Computed values

## InGaAl2O6 [R3, no. 146], -2% strain applied along the [0001] axis
HSE06@PBE results
theoretical VBM–CBM gap: 5.01 eV

## GaSe [P-6m2]
LDA results
mean atomic volume: 23.4 Å³ per atom
expt.: volume = 24.14 Å³/atom (diffraction)

## Ca<sub>2</sub>N [#166]
PBEsol results
N(E) within ~0.2 eV of E<sub>F</sub>: 0.300 states/eV per atom
⟨v<sub>F</sub>⟩: 4.590 10⁵ m/s
direction-averaged Drude plasma frequency: 2.744 eV
basal-plane Drude plasma energy ħω_p: 3.299 eV
Drude ħω_p (c-axis component): 0.904 eV
directionally averaged resistivity–mean free path product: 32.48 10⁻¹⁶ Ω m²
expt.: plasma energy = 2.78 eV (Drude-Lorentz fit to reflectivity)

## Sr<sub>4</sub>Pd<sub>4</sub>NiP<sub>5</sub> [#63]
PBE results
magnetic moment per atom: 0.00 μ_B/atom